Computed values

Pd5InP (space group P4/mmm) was studied in DFT-r2SCAN, where its volume equals 15.5 Å³/atom.
Within DFT-r2SCAN, YMn8Ga4 (space group I-4m2) is found to have a volume of 15.9 Å³/atom.
tetragonal LaBiOS2 was studied in r2SCAN+rVV10, where its volume equals 22.7 Å³/atom.
AgNiBr3 (space group R-3) was studied in r2SCAN+rVV10, where its volume equals 23.7 Å³/atom.
Within DFT-r2SCAN, LiZrSn (space group P63/mmc) is found to have a volume of 19.5 Å³/atom.
Ra2MgS3 (space group Pnma) was studied in r2SCANh, where its volume equals 29.7 Å³/atom.
CaAgPb (space group P-6m2) was studied in DFT-r2SCAN, where its volume equals 25.7 Å³/atom.
Within DFT-PBE, zinc-blende AlAs (space group F-43m) is found to have a volume of 23.5 Å³/atom. In the lab, AlAs (F-43m) shows a volume of 22.67 Å³/atom (diffraction).
SrVN2 (space group P4/nmm) (spin polarization neglected) was studied in DFT-r2SCAN, where its volume equals 13.7 Å³/atom.
Within DFT-r2SCAN, ZrMnGe (space group P-62m) is found to have a volume of 17.2 Å³/atom.
Within DFT-r2SCAN, WCoSi (space group Ama2) is found to have a volume of 12.0 Å³/atom.
CaNiSi (space group Pnma) was studied in DFT-r2SCAN, where its volume equals 16.9 Å³/atom.
Within DFT-r2SCAN, SrLa2Si2O8 (space group R-3m) is found to have a volume of 12.8 Å³/atom.
NaBaH3 (space group Pm-3m) was studied in DFT-r2SCAN, where its volume equals 15.3 Å³/atom.
K2MnF6 (space group Fm-3m) was studied in r2SCAN+U, where its volume equals 14.9 Å³/atom.
Within DFT-r2SCAN, Pt7Sb (space group Fm-3m) is found to have a volume of 15.9 Å³/atom.